DFT results

r2SCAN+rVV10 predicts that the (110) surface of MgV2Rh3 (space group P4/mmm) (8.0 Å film) has a calculated bandgap of 0.00 eV. DFT-r2SCAN gives BeHgTe5Zn3 (space group No. 44) a calculated bandgap of 1.34 eV. In experiments on bulk ZrS2 (phase not stated), the band gap is 1.68 eV (indirect). DFT-PBEsol gives zirconium disulphide(100) surface (space group No. 11) (9.6 Å film) a calculated bandgap of 0.93 eV. DFT-HSE06 predicts that the (100) surface of MnFe7 (space group I4/mmm) (5.9 Å film) has a calculated bandgap of 0.00 eV. PBEsol+DMFT gives a (001)-oriented film of Pt3V (about 9 Å thick ({0001} on the underlying hexagonal axes)) a calculated bandgap of 0.00 eV. MS-PBEl gives In6PSb5(100) surface (space group No. 5) (20.4 Å film) a calculated bandgap of 0.36 eV. DFT-HSE06 gives Ni6InPdSn3Sb (space group Pmm2) a calculated bandgap of 0.00 eV. DFT-HSE06 gives Ba4Sc2TaSnO12 (space group I4/mmm) a calculated bandgap of 0.00 eV. MS-PBEl predicts that AuHf4S8(001) surface (space group No. 216) (5.2 Å film) has a calculated bandgap of 0.00 eV. DFT-HSE06 gives the (110) surface of Zr5Ru (space group P4/mmm) (4.6 Å film) a calculated bandgap of 0.00 eV. DFT-HSE06 gives Al2NiSr (space group No. 160) a calculated bandgap of 0.00 eV. SCAN+rVV10 gives Hg2Zn6S6TeSe (space group Pm) a calculated bandgap of 0.00 eV. DFT-r2SCAN predicts that Al2Ni (space group No. 139) has a calculated bandgap of 0.00 eV. Measurements on AgO (P21/c) find a band gap of 1.0 eV (lower end of a quoted experimental range). DFT-HSE06 gives argentic oxide (space group No. 15) (remark: doubtful) a calculated bandgap of 0.76 eV. HSE12s predicts that C6Hf2Ta3V(100) surface (space group No. 12) (9.4 Å film) has a calculated bandgap of 0.00 eV. In the lab, MgTiO3 (geikielite, R-3) shows a band gap of 3.7 eV. DD-RSH-CAM gives magnesium titanium trioxide perovskite (space group No. 62) a calculated bandgap of 5.05 eV. DFT-HSE06 predicts that Ga2S11SeY6 (space group No. 8) has a calculated bandgap of 3.01 eV. optB88-vdW predicts that GeIn4O2Si (space group No. 5) has a calculated bandgap of 0.00 eV. DFT-HSE06 gives Ba6N2P (space group No. 12) a calculated bandgap of 0.00 eV. DFT-r2SCAN predicts that Cd2Hg3S2Te3 (space group No. 160) has a calculated bandgap of 0.00 eV. GW (G0W0@r2SCAN) gives HgKTeTl (space group No. 216) a calculated bandgap of 1.81 eV. vdW-DF3-opt1 predicts that CaCuIn2(010) surface (space group No. 63) (5.3 Å film) has a calculated bandgap of 0.00 eV. DFT-HSE06 gives Ge3NiSr(100) surface (space group No. 107) (4.3 Å film) a calculated bandgap of 0.00 eV. DFT-HSE06 predicts that GaPd2Sc (space group No. 194) has a calculated bandgap of 0.00 eV.